DFT results

compound  space group  case  functional  result  measured
beta-MoGe2  I4/mmm  +1.6% uniaxial strain along [110]  r²SCAN  volume 15.2 Å³/atom  unstrained MoGe2 (Pnma): volume = 15.65 Å³/atom (diffraction)
rhombohedral KLuTe2  No. 166  -  CAM-B3LYP  calculated band gap 4.80 eV  -